Computed values

Fe7Pt (space group Im-3m, #229) | LDA | volume: 11 Å³ per atom
Sn7C (space group Pmm2, #25) | MS2 | calculated band gap: 0.0 eV
Sc2ZrN3 (space group Immm, #71), -0.5% [010] uniaxial strain | r²SCAN (remark: without LO-TO splitting) | highest zone-center phonon frequency: 554 cm⁻¹
BaCO3 (space group R32) | HSE | volume: 17 Å³ per atom [lab value: BaCO3 (Pnma): volume = 15.22 Å³/atom (diffraction)]
Hf2NS (space group P63/mmc, #194) | r²SCAN | resistivity at 300 K: 35 μΩ cm
Te2Se (space group R3m), +2.4% biaxial strain in the (0001) plane | PET-OMAD-S+D3(BJ) (machine-learned potential) | energy relative to the unstrained cell: 3.874 meV/atom | mean in-plane stress, positive in tension: 0.968 GPa
HfVWSi6 (space group Fmm2, #42) | r2SCAN+SOC | density of states within about 0.2 eV of the Fermi level: 0.230 states/eV per atom
MoN (space group P63/mmc, #194), +1% [0001] uniaxial strain | HSE12s (remark: without LO-TO splitting) | highest zone-center phonon frequency: 650 cm⁻¹
Al4As2PSb (space group I-4, #82) | SCAN (remark: doubtful: it includes the strain energy of another functional's geometry) | formation energy: -0.5 eV per atom
Ag2CdGeO4 (space group I-4, #82) | GGA-PBEsol | formation energy: -0.9 eV per atom
ScAs3Te6 (space group R3m) | SCAN | mean electron effective mass: 0.13 electron masses
Li2RuIn (space group F-43m, #216) | HSE12 | calculated band gap: 0.0 eV